Calculated properties

According to DSH, a neutral Ga-on-Al antisite (site 2 of 2) in InGa2Al5N8 [P-4m2] (32-atom cell) has a calculated widest gap near the Fermi level of 4.344 eV and a calculated gap between filled and empty levels of 4.344 eV.
According to vdW-DF2, CdZn6O7 [Imm2] has a calculated widest gap near the Fermi level of 0.742 eV and a calculated gap between filled and empty levels of 0.742 eV.
According to HSE06, substitutional In on the Hg site (In_{Hg}) in Ag2HgSiS4 [I-42m] (substituted fraction x = 1/4) (remark: doubtful) has a calculated widest gap near the Fermi level of 0.930 eV, a net spin moment of the cell of 0.250 μB and a largest spin moment on one atom of 0.080 μB.
At the HSE06 level, alpha-AgGaO2 [R-3m] shows a calculated widest gap near the Fermi level of 2.027 eV and a calculated gap between filled and empty levels of 2.027 eV. Experiment gives AgGaO2 (R-3m) a band gap of 2.38 eV (α, delafossite).
According to MS0, Ti substituting for Sc in Sc2CdSe4 [I41/amd] (1 in 8) has a calculated widest gap near the Fermi level of 0.274 eV and a calculated gap between filled and empty levels of 0.274 eV.
According to r²SCAN+SOC, chalcopyrite ZnGeAs2 [I-42d] has a calculated widest gap near the Fermi level of 0.534 eV and a calculated gap between filled and empty levels of 0.534 eV. As measured, ZnGeAs2 (I-42d) has a band gap of 1.16 eV (thermal gap, extrapolated to 0 K, conductivity).
According to PBEsol0, UPbO4 [Pbcm] has a calculated widest gap near the Fermi level of 3.907 eV and a calculated gap between filled and empty levels of 3.907 eV.
At the HSE06 level, Sr2YAsO6 [R-3] shows a calculated widest gap near the Fermi level of 5.738 eV and a calculated gap between filled and empty levels of 5.738 eV.
At the HSE06 level, Cl substituting for Br in a sheet of Sr2SeBr2 (1 in 14) shows a calculated widest gap near the Fermi level of 4.491 eV and a calculated gap between filled and empty levels of 4.491 eV.
According to HSE06, SrAlSiN3 [P21] has a calculated widest gap near the Fermi level of 4.614 eV and a calculated gap between filled and empty levels of 4.614 eV.
At the HSE06 level, Ga3As2Sb [P-4m2] shows a calculated widest gap near the Fermi level of 0.793 eV and a calculated gap between filled and empty levels of 0.793 eV.
At the HSE06 level, K7NbAs4 [Pmn21] shows a calculated widest gap near the Fermi level of 1.775 eV and a calculated gap between filled and empty levels of 1.775 eV. In the lab, K7NbAs4 (Pmn21) shows a band gap of 1.8 eV.